First-principles data

Ga2Ge2O7 (#15) was studied in LDA, where its CBM effective mass equals 0.28 m₀.

NaV3O8 (sodium trivanadate) (#11) was studied in PBEsol, where its a equals 7.337 angstrom, its b equals 3.564 angstrom, its length of lattice vector c equals 12.07 angstrom and its angle β between the conventional lattice vectors a and c equals 107.6 degrees. In experiments on it, b = 3.61, c = 7.345 Å (powder X-ray diffraction, on the paper's own axes).

ordered Ba0.25Sr0.75 (#225) was studied in WC, where its mean density of states in a window of roughly ±0.4 eV centred on E_F equals 1.421 states/eV per atom.

Within PW91, a neutral carbon vacancy (VC) (next to 3 Ge and 1 Si) in ordered Ge0.5Si0.5C (#186) (32-atom simulation cell, with respect to the elemental phases) (remark: doubtful: it includes the strain energy of another functional's geometry) is found to have an E_f of 2.21 eV.

Molybdenum substituting for zirconium (MoZr) in ZrTi2N3 (#164) (sublattice concentration 1/4) was studied in PW91 (remark: doubtful: it includes the strain energy of another functional's geometry), where its ΔE_sub equals 2.77 eV.

Within PBEsol, ZrNb2Ga9 (#12) is found to have a volumetric mass density of 7.847 g/cm3, an average nearest-neighbour interatomic distance of 2.677 angstrom, an a of 13.92 angstrom, a b of 5.383 angstrom, a length of lattice vector c of 5.159 angstrom and an angle β between the conventional lattice vectors a and c of 97.90 degrees.

Bi substituting for Pt in SnPtS4 (P3m1) (1 in 4) was studied in rev-vdW-DF2, where its ΔE_sub equals 1.11 eV.

A (111) slab of body-centered cubic tungsten (film 7.4 angstroms in thickness) was studied in spline MEAM (force field), where its surface energy per unit area equals 3.82 J m-2. Experiment gives W (bcc, Im-3m) a mean surface energy of 2.8 J/m².

pyrite-type magnesium fluoride was studied in r2SCAN, where its theoretical E_g^dir equals 8.070 eV. Experimentally, MgF2 (P42/mnm) has a band gap of 12.0 eV.

Within MACE-MPA-0 (machine-learned potential), neutral interstitial gallium (Ga_i) in InGaNSb (#160) (28-atom simulation cell, with respect to the elemental phases) is found to have an E_f of 1.42 eV.

Within PBEsol, Sr2MgH6 (P-3m1) is found to have an a of 5.412 angstrom and a length of lattice vector c of 4.148 angstrom. In the lab, it shows a = 5.561, c = 4.171 Å (293 K, powder diffraction).

Within PBE, a neutral oxygen vacancy (VO) (site 3 of 4) in ordered Hf0.25Zr0.75O2 (#115) (supercell of 48 atoms) is found to have a maximum host-atom displacement Δr_max of 0.094 angstrom.

A neutral aluminum vacancy (VAl) (next to 1 As and 3 Bi) in Al2AsBi (#156) (36-atom simulation cell, with respect to the elemental phases) was studied in r2SCAN (remark: doubtful: it includes the strain energy of another functional's geometry), where its E_f equals 1.47 eV.

A (001) slab of TiO2 (titanium dioxide) (#62) (film 13.5 angstroms in thickness) was studied in PBEsol, where its surface energy per unit area equals 0.79 J m-2. In the lab, TiO2 (rutile, P42/mnm) shows a mean surface energy of 2.2 J/m² (calorimetry).

Within MACE-MPA-0+D3(BJ) (machine-learned potential), a nanosheet of LiO4I (#88) (thickness 1 layer) is found to have a formation energy per atom of -0.88 eV per atom.

Within r2SCAN+SOC, gold substituting for lithium (AuLi) in LiPd2Sn (#225) (sublattice concentration 1/8) is found to have a mean density of states in a window of roughly ±0.4 eV centred on E_F of 0.389 states/eV per atom.

ordered ZrGe0.5Si0.5O4 (#6) was studied in PBEsol, where its volumetric mass density equals 5.331 g/cm3, its average nearest-neighbour interatomic distance equals 1.903 angstrom, its a equals 4.541 angstrom, its b equals 3.048 angstrom, its length of lattice vector c equals 9.254 angstrom and its angle β between the conventional lattice vectors a and c equals 90.48 degrees.

Within LDA, a (001) slab of BaCO3 (barium carbonate) (#62) (film 17.7 angstroms in thickness) is found to have an ionisation energy of 4.41 eV.

ε-Cu3Sb (Pmmn) was studied in PBE+D4 (remark: doubtful: it includes the strain energy of another functional's geometry), where its formation energy per atom equals 0.07 eV per atom. In experiments on Cu3Sb (phase not stated), the formation enthalpy is -2.5 kcal/mol, or -0.0271 eV/atom (298 K).

Within PBE, a (010) slab of TiTaAl4 (#38) (film 5.9 angstroms in thickness) is found to have a workfunction of 4.01 eV.

Within PBE+D3(BJ), a nanosheet of rhombohedral molybdenum disulfide (number of layers: 2) (remark: doubtful) is found to have an ionisation energy of 5.41 eV. In experiments on MoS2 (2H monolayer, P63/mmc), the ionisation energy is 6.02 eV (monolayer, UPS).

Within LDA, a nanosheet of GeBi2Te4 (#166) (thickness 1 layer) is found to have an electron affinity χ of 4.36 eV.

A (11-20) slab of TiTaC (#156) (film 9.2 angstroms in thickness) was studied in PBEsol, where its surface energy per unit area equals 3.26 J m-2.

Within PET-OMAD-S+D3(BJ) (machine-learned potential), ScGaS3 (#156) is found to have an atomic volume of 19.8 A^3/atom.